Simulation summary

rVV10 run on Zr2TiSe3Te3 in P3m1 (remark: doubtful) finished: density of states N(E) averaged over approximately EF ± 0.4 eV = 0.352 states/eV per atom
r2SCAN meta-GGA run on orthorhombic HfSrO3 in #62, S-for-O substitution (site 1 of 2), on 1 of 24 sublattice sites finished: calculated largest gap near EF = 4.249 eV, calculated energy separation between the highest filled and lowest empty states = 4.249 eV; vs measured: HfSrO3 (Pnma): band gap = 6.1 eV (film, spectroscopic ellipsometry)
rSCAN run on CrAs2(010) surface in #36, 11.3 Å thick film (remark: doubtful: it includes the strain energy of another functional's geometry) finished: surface energy γ = 0.89 J m⁻²
DFT-LDA run on Al2NiTi(110) surface in #123, 4.0 Å thick film finished: vacuum work function = 4.51 eV
DFT (PBEsol) run on In4Al4PAs7 in R3m, neutral As vacancy (site 5 of 7), 48-atom cell, from the pure elements (remark: doubtful) finished: E_f = 2.28 eV
optB86b-vdW run on Mg2Pd5PtB in I4mm (remark: doubtful: it includes the strain energy of another functional's geometry) finished: mixing enthalpy with respect to Fm-3m Mg2Pt6B and Fm-3m Mg2Pd6B = -9.392 meV per atom
PET-MAD-S 1.6 (machine-learned potential) run on AlIn5P3As3 in #1, Sb-for-P substitution (site 3 of 3), on 1 of 6 sublattice sites finished: substitutional energy = 0.77 eV
r2SCAN meta-GGA run on Ir3Fe in #123, Mg-for-Ir substitution (site 1 of 2), on 1 of 24 sublattice sites (remark: doubtful: it includes the strain energy of another functional's geometry) finished: substitutional energy = -0.22 eV
r2SCAN meta-GGA run on SrBaPBr(11-20) surface in #160, 4.5 Å thick film finished: surface energy γ = 0.56 J m⁻²
r2SCAN+rVV10 run on NiMnSTe in #160, atomically thin sheet, 1 monolayer (remark: doubtful) finished: formation energy from the elements = -0.50 eV per atom
r2SCAN+SOC run on Zr3AuC in Cmcm finished: density of states N(E) averaged over approximately EF ± 0.4 eV = 0.597 states/eV per atom
r2SCAN meta-GGA run on Cu4TiMg in #216, neutral vacancy on the Ti sublattice, 24-atom host supercell finished: density of states N(E) averaged over approximately EF ± 0.4 eV = 0.615 states/eV per atom
r2SCAN meta-GGA run on NbTa3C(110) surface in #12, 12.5 Å thick film finished: average distance from each atom to its closest neighbor = 2.336 angstrom, distance between the top and bottom atomic planes of the slab = 11.92 angstrom, minimum distance between any two atoms = 2.037 angstrom
r2SCAN meta-GGA run on AuAsTe(100) surface in #12, 11.5 Å thick film finished: vacuum work function = 4.47 eV
HSE06 hybrid DFT run on AlTaB(001) surface in #63, 4.6 Å thick film finished: calculated band gap = 0.00 eV
DFT (PBEsol) run on GaN in P42/mnm, Mn substituting for Ga, 1 in 16 finished: calculated energy separation between the highest filled and lowest empty states = 0.000 eV
HSE06 hybrid DFT run on CaLa2ZrO6 in P21/c, (010) surface, 6.0 Å film finished: ionization potential (IP) = 5.92 eV
rVV10 run on TiHf2Se4Te2 in #12 (remark: doubtful) finished: density of states N(E) averaged over approximately EF ± 0.4 eV = 0.368 states/eV per atom
r2SCAN+rVV10 run on Ni3Fe4 in #2 finished: density of states N(E) averaged over approximately EF ± 0.4 eV = 0.680 states/eV per atom, spin polarisation in the vicinity of the Fermi level = -60.10 %, largest atomic spin magnetic moment = 2.952 μB
PBEsol+DMFT run on NiRb2S2 in #71, As-for-S substitution, 6.25% As-doped finished: largest screened d-shell local moment in the paramagnetic phase = 0.230 μB, maximum short-time (τ = 0) d-shell moment = 0.955 μB
optB88-vdW run on In3RhMg12 in #123, Pb-for-In substitution (site 2 of 2), on 1 of 6 sublattice sites finished: density of states N(E) averaged over approximately EF ± 0.4 eV = 0.428 states/eV per atom
r2SCAN meta-GGA run on RuMoNb3 in #63 finished: lattice parameter a = 4.521 angstrom, unit-cell parameter b = 16.23 angstrom, c-axis lattice parameter = 4.517 angstrom, ρ = 9.533 g/cc, average distance from each atom to its closest neighbor = 2.753 angstrom, minimum distance between any two atoms = 2.746 angstrom
HSE06 hybrid DFT run on Au3Cu in Pm-3m, Sn substituting for Au, 1 in 24 finished: substitutional energy = 0.02 eV
r2SCAN meta-GGA run on Ga3AuSc4(110) surface in #123, 11.8 Å thick film finished: density of states N(E) averaged over approximately EF ± 0.2 eV = 0.704 states/eV per atom
PET-MAD-S 1.6 (machine-learned potential) run on Sn3HfS6Se2 in #12, neutral vacancy on the S sublattice (next to 3 Sn), vs. pure elements, 24 atoms/cell finished: E_f = 1.75 eV
LAK run on Sb4SSeTe4 in #8, atomically thin sheet, 1 monolayer (remark: doubtful: it includes the strain energy of another functional's geometry) finished: formation energy from the elements = -0.02 eV per atom
DFT (PBEsol) run on Pt2Cu5Ge in Pbam finished: formation energy from the elements = -0.19 eV per atom
DSH run on KHO in #14 finished: calculated largest gap near EF = 8.351 eV, calculated energy separation between the highest filled and lowest empty states = 8.351 eV
PBEsol+SOC run on ThC, (001)-oriented slab, ~8 Å thick, outermost Th replaced by Nb finished: vacuum work function = 4.31 eV
PET-OMat-S (machine-learned potential) run on Al3B3P4As2 in #8, In-for-Al substitution (site 1 of 3), on 1 of 6 sublattice sites finished: substitutional energy = 1.31 eV
MACE-MPA-0 (machine-learned potential) run on InAuSr in #62 finished: cell volume per atom = 27.1 Å^3/atom
HSE06 hybrid DFT run on CdAg2GeS2Se2 in #42 finished: cell volume per atom = 24.9 Å^3/atom